Computed values

In2AlSbAs2 (I-4m2), -3% biaxial strain in the (001) plane by DFT (PBE) => strain normal to the (001) plane 3.108 %
B2 TlCl by B3PW91 => calculated smallest direct gap 3.289 eV [expt.: smallest direct gap = 3.41 eV (CsCl structure, 4.2 K, X6+ to X6-)]
ordered W0.5Mo0.5 (Cmmm, No. 65), +0.75% biaxial strain in the (010) plane by DFT (PBE) => lattice constant a 3.191 Å, lattice constant b 4.457 Å, lattice constant c 4.520 Å, density 14.46 g/cm³, mean distance to the nearest neighbour 2.741 Å, shortest distance from W to its first shell of neighbours 2.741 Å
Cd4ZnS3Se2 (R3m, No. 160), +1.6% biaxial strain in the (0001) plane by MACE-MPA-0 (machine-learned potential) => volume 27.1 Å³/atom
Sn3CdO4 (C2/m, No. 12), +2.4% biaxial strain in the (001) plane by rev-vdW-DF2 => calculated band gap 0.80 eV
chalcopyrite CuAlS2 by DFT (PBE) => hole mass (harmonic mean over directions) 0.725 m_e [expt.: hole mass = 1.1 m_e (single crystal, heavy holes, topmost valence band V1, from exciton translation mass 1.0-1.3, exciton reflectivity analysis)]
Al5Sb4Bi (I-4m2, No. 119) by DFT (PBE) => lowest optical phonon at the zone centre (negative if imaginary) 41.72 cm⁻¹
MnCoGe (P6_3/mmc, No. 194) by DFT (PBEsol) => lattice constant a 4.030 Å, lattice constant c 5.032 Å, density 8.753 g/cm³, mean distance to the nearest neighbour 2.390 Å [expt.: a = 4.087, c = 5.316 Å (hexagonal Ni2In-type, X-ray diffraction)]